Calculations on SrZrO3 in Pnma with DFT-LDA yield an atomic volume of 13.4 Å^3/atom. Experimentally, it has a volume of 13.79 Å³/atom (diffraction).
With r2SCAN+D3(BJ), we obtain for SnCdO2 in Pm (at 16 GPa) an atomic volume of 13.0 Å^3/atom.
Calculations on In$_{5}$GaAs$_{6}$ in Cm with MACE-MPA-0 (machine-learned potential) yield a lowest Γ-point phonon frequency excluding acoustic modes (imaginary reported as negative) of 40.95 cm⁻¹.
With GFN1-xTB (tight binding), we obtain for WMo3S8 in Pmm2 (-2.4% biaxial strain in the (010) plane) (remark: doubtful: it relaxed to a cell whose proportions differ from the given one's by over 8%) an average electron effective mass of 1.61 m_0.
Calculations on CuAl3 in P-3m1 with PET-OMAD-S (machine-learned potential) yield a Hill-averaged shear modulus G$_{H}$ of 28.35 GPa, a Hill Young's modulus E$_{H}$ of 76.76 GPa, an elastic tensor component C$_{11}$ of 127.2 GPa, an elastic tensor component C$_{12}$ of 65.83 GPa, an elastic tensor component C$_{13}$ of 65.30 GPa and an elastic tensor component C$_{33}$ of 140.1 GPa.
With DFT-LDA, we obtain for ZrO$_{2}$ in P4$_{2}$/nmc an atomic volume of 10.7 Å^3/atom. Experiment gives ZrO2 (P42/nmc) a volume of 11.16 Å³/atom (diffraction).
With r²SCAN, we obtain for Mo5B6 in Cmmm a heat of formation of -0.47 eV per atom.
Calculations on MoSeTe in P6$_{3}$mc ((0001) in-plane biaxial strain of +1.5%, no out-of-plane cell relaxation) with rev-vdW-DF2 yield an energy relative to the unstrained structure of 5.369 meV atom⁻¹ and an average of the two in-plane principal stresses (tension taken as positive) of 2.560 GPa.
Calculations on CsSrCl3 in Cm (+0.75% uniaxial strain along [100]) with PBE0@PBE yield a computed lowest direct bandgap of 7.345 eV.
With PET-OMAD-S (machine-learned potential), we obtain for MgO an atomic volume of 9.4 Å^3/atom. In the lab, it shows a volume of 9.34 Å³/atom (diffraction).
With AM05, we obtain for Hf$_{5}$Zr$_{3}$N$_{8}$ in Cm (remark: doubtful: it includes the strain energy of another functional's geometry) a heat of formation of -2.05 eV per atom.
Calculations on cubic K$_{2}$Sn$_{2}$O$_{3}$ ((111) biaxial strain, ε = +1.6%) with HSE06@PBE yield a computed E$_{g}$ of 1.86 eV.
With GGA-PBE, we obtain for hieratite (K$_{2}$SiF$_{6}$) (under uniaxial strain of -1.6% in the [001] direction) (remark: doubtful) an orientationally averaged effective hole mass (harmonic average) of 6.171 m_0.
With GGA-PBEsol, we obtain for ZrGeSiO$_{6}$ in P2 (remark: doubtful) an orientationally averaged effective hole mass (harmonic average) of 2.600 m_0.
With PET-OMat-S (machine-learned potential), we obtain for Sn$_{4}$Te$_{3}$Se in R3m a Hill-averaged shear modulus G$_{H}$ of 17.48 GPa, a Hill Young's modulus E$_{H}$ of 43.99 GPa, an elastic tensor component C$_{11}$ of 58.96 GPa, an elastic tensor component C$_{12}$ of 16.76 GPa, an elastic tensor component C$_{13}$ of 22.48 GPa and an elastic tensor component C$_{33}$ of 36.61 GPa.
Calculations on SrPb$_{3}$ in Pm$\bar{3}$m ((111) biaxial strain, ε = +2%) with SCAN (remark: doubtful) yield an average Fermi velocity of 5.374 10⁵ m/s.
Calculations on CaZrIr$_{6}$Si$_{4}$ in P6/mmm with GGA-PBE yield a crystal density of 11.93 g cm⁻³, a nearest-neighbor distance averaged over all atoms of 2.551 angstrom, a lattice parameter a of 5.501 angstrom, a c-axis lattice parameter of 7.416 angstrom and a ⟨d⟩ from the Ir site to its 8 NNs of 2.596 angstrom.
With r²SCAN, we obtain for Ti$_{2}$CSn MAX phase an atomic volume of 14.9 Å^3/atom.
With GGA-PBEsol, we obtain for RuCuAl$_{4}$ in P2$_{1}$/m (under uniaxial strain of -1.5% in the [001] direction) a density of states N(E) averaged over approximately E$_{F}$ ± 0.4 eV of 0.406 states/eV per atom and an energy relative to the unstrained structure of 1.397 meV atom⁻¹.
With revPBE, we obtain for V$_{6}$OsGe in Pm$\bar{3}$ (under uniaxial strain of +3% in the [110] direction) a density of states N(E) averaged over approximately E$_{F}$ ± 0.2 eV of 0.869 states/eV per atom.
With DFT-LDA, we obtain for Ag3SBr in R3 (remark: doubtful) an orientationally averaged effective hole mass (harmonic average) of 0.960 m_0.
With rev-vdW-DF2, we obtain for Mo$_{4}$SeTe$_{7}$ in P3m1 ((0001) biaxial strain, ε = +0.5%) a relative change in the (0001) interplanar spacing of -0.256 %.
With r²SCAN, we obtain for Pb$_{2}$TiZrO$_{6}$ in Pmm2 (remark: doubtful) an orientationally averaged effective hole mass (harmonic average) of 0.590 m_0.
With GGA-PBE, we obtain for open-framework Si (Si24) in Cmcm (-2.25% biaxial strain in the (001) plane) (remark: without LO-TO splitting) a top zone-centre optical mode of 546 cm⁻¹. When unstrained Si (diamond, Fd-3m) is measured, the highest zone-centre phonon is 520.2 cm⁻¹ (single crystal, 298 K, Raman scattering).
With MACE-MPA-0 (machine-learned potential), we obtain for scheelite-type KTcO$_{4}$ an atomic volume of 18.8 Å^3/atom. In the lab, KTcO4 (I41/a) shows a volume of 16.99 Å³/atom (diffraction).
Calculations on Mg$_{3}$Cd$_{3}$Zn$_{2}$O$_{8}$ in Pmm2 ((001) biaxial strain, ε = -3%) with LAK yield a computed lowest direct bandgap of 1.917 eV.
Calculations on MgZn$_{2}$O$_{3}$ in Cmc2$_{1}$ (under uniaxial strain of -1% in the [010] direction) with SevenNet-0 (machine-learned potential) yield an energy relative to the unstrained structure of 0.436 meV atom⁻¹ and a longitudinal stress in uniaxial tension (+) or compression (−) of -1.124 GPa.
With HSE06@PBE, we obtain for CsKH$_{2}$F$_{4}$ in I422 ((001) biaxial strain, ε = +1.6%) a computed E$_{g}$ of 8.65 eV.
Calculations on Ga$_{4}$AlAs$_{5}$ in Imm2 with SevenNet-0 (machine-learned potential) yield a Hill-averaged shear modulus G$_{H}$ of 27.75 GPa and a Hill Young's modulus E$_{H}$ of 72.12 GPa.
With WC, we obtain for TaSiC$_{2}$ in P3m1 ((0001) biaxial strain, ε = +1.5%) a computed E$_{g}$ of 0.00 eV.
Calculations on chalcopyrite CuAlTe$_{2}$ with TASK yield a computed lowest direct bandgap of 2.200 eV. As measured, CuAlTe2 (I-42d) has a band gap of 2.06 eV (chalcopyrite, 300 K).
With PET-OMAD-S (machine-learned potential), we obtain for InAlTe$_{3}$ in P6$_{3}$/mmc a heat of formation of -0.17 eV per atom.